DFT results

When Sc3PdAg2 (space group P4/mmm) is calculated with r²SCAN, the density of states within about 0.2 eV of the Fermi level is 0.718 states/eV per atom, the Drude plasma energy (mean over directions) is 5.217 eV, the Drude plasma energy (in the basal plane) is 5.535 eV, the Drude plasma energy (along c) is 4.514 eV, the resistivity times mean free path, ρλ (mean over directions) is 9.896 10⁻¹⁶ Ω m² and the resistivity times mean free path, ρλ (in the basal plane) is 9.220 10⁻¹⁶ Ω m².

We ran AM05 on TiWSiN (space group Pmm2) and found that its density of states within about 0.2 eV of the Fermi level is 0.345 states/eV per atom and its mean Fermi velocity is 4.208 10⁵ m/s.

We ran HISS on Y₃As₂Bi (space group P3̄m1) and found that its density of states within about 0.2 eV of the Fermi level is 0.106 states/eV per atom.

We ran r²SCAN on CuPt₂W (space group P4/mmm) and found that its density of states within about 0.2 eV of the Fermi level is 0.439 states/eV per atom, its mean Fermi velocity is 5.734 10⁵ m/s, its Drude plasma energy (mean over directions) is 5.940 eV, its Drude plasma energy (in the basal plane) is 6.117 eV, its Drude plasma energy (along c) is 5.571 eV and its resistivity times mean free path, ρλ (mean over directions) is 10.32 10⁻¹⁶ Ω m².

In experiments on unstrained FeGe2 (I4/mcm), the ordered moment is 1 μB (for Fe, 4.2 K, approximate). We ran LAK on CuAl2-type FeGe₂ (+2.4% biaxial strain in the (110) plane) and found that its density of states within about 0.2 eV of the Fermi level is 0.324 states/eV per atom, its spin polarisation near the Fermi level is 17.83 % and its largest spin moment on one atom is 2.402 μB.

When W2IrRh (space group Cmmm) is calculated with HISS, the density of states within about 0.2 eV of the Fermi level is 0.348 states/eV per atom.

Experimentally, MnCo2Ge (Fm-3m) at ambient pressure has an ordered moment of 3.25 μB (for Mn, XMCD). When MnCo2Ge (space group Fm-3m) (at 10 GPa) is calculated with MS2, the density of states within about 0.2 eV of the Fermi level is 0.324 states/eV per atom, the mean Fermi velocity is 4.899 10⁵ m/s, the spin polarisation near the Fermi level is 99.95 % and the largest spin moment on one atom is 3.043 μB.

When Ta2CoAl3 (space group R-3m) (at 7.5 GPa) is calculated with HSE, the density of states within about 0.2 eV of the Fermi level is 0.488 states/eV per atom.

We ran LDA on Pd2GaAl2 (space group P-3m1) and found that its density of states within about 0.2 eV of the Fermi level is 0.229 states/eV per atom.

When GaAgZn₂ (space group P4/mmm) is calculated with HSE, the density of states within about 0.2 eV of the Fermi level is 0.301 states/eV per atom.

When SnCo₂Y (space group I4/mmm) (on the lattice of YRh2Sn) is calculated with r2SCAN+rVV10, the density of states within about 0.2 eV of the Fermi level is 1.074 states/eV per atom, the mean Fermi velocity is 2.459 10⁵ m/s, the spin polarisation near the Fermi level is -58.36 % and the largest spin moment on one atom is 1.510 μB.

We ran TM on FeV₂ (space group Fddd) and found that its density of states within about 0.2 eV of the Fermi level is 0.848 states/eV per atom.

We ran vdW-DF-C09 on Sc₃Se₂S₂ (space group C2/m) (+1% biaxial strain in the (001) plane) and found that its density of states within about 0.2 eV of the Fermi level is 0.304 states/eV per atom.

When TaN (space group P-62m) (at 2 GPa) is calculated with r2SCAN+SOC, the density of states within about 0.2 eV of the Fermi level is 0.087 states/eV per atom.

We ran WC on PdPtMg₂ (space group Cmmm) and found that its density of states within about 0.2 eV of the Fermi level is 0.230 states/eV per atom and its mean Fermi velocity is 9.888 10⁵ m/s.

We ran vdW-DF-cx on ordered WSi₀.₅Ge₀.₅ (space group Pmmm) and found that its density of states within about 0.2 eV of the Fermi level is 0.666 states/eV per atom and its mean Fermi velocity is 6.416 10⁵ m/s.

When GaRhHf₂ (space group P4/mmm) is calculated with r²SCAN, the density of states within about 0.2 eV of the Fermi level is 0.790 states/eV per atom and the mean Fermi velocity is 4.237 10⁵ m/s.

When Zn₂RuLa₃ (space group P4/mmm) (-2.4% biaxial strain in the (001) plane, other dimensions held) is calculated with HISS, the density of states within about 0.2 eV of the Fermi level is 0.778 states/eV per atom, the energy relative to the unstrained cell is 12.13 meV/atom and the mean in-plane stress, positive in tension is -3.385 GPa.

We ran SCAN on ordered Mg₀.₂₅Cd₀.₇₅ (space group Pm3̄m) (on the lattice of MgIn3) and found that its density of states within about 0.2 eV of the Fermi level is 0.393 states/eV per atom and its mean Fermi velocity is 12.81 10⁵ m/s.

When AuHf₄GeN₂ (space group P6̄m2) is calculated with LDA, the density of states within about 0.2 eV of the Fermi level is 0.367 states/eV per atom.

When ordered Pd₃Te₁.₅Se₀.₅ (space group R3) is calculated with HSE, the density of states within about 0.2 eV of the Fermi level is 0.259 states/eV per atom.

When GaCuV₄ (space group Cmmm) is calculated with HSE, the density of states within about 0.2 eV of the Fermi level is 0.766 states/eV per atom.

We ran LDA on V6GeAs (space group Pm-3) and found that its density of states within about 0.2 eV of the Fermi level is 1.179 states/eV per atom.

When Bi₂Pt₂Pd (space group R3̄m) (+2% biaxial strain in the (0001) plane) is calculated with r2SCAN+SOC, the density of states within about 0.2 eV of the Fermi level is 0.472 states/eV per atom, the energy relative to the unstrained cell is 8.127 meV/atom and the mean in-plane stress, positive in tension is 2.967 GPa.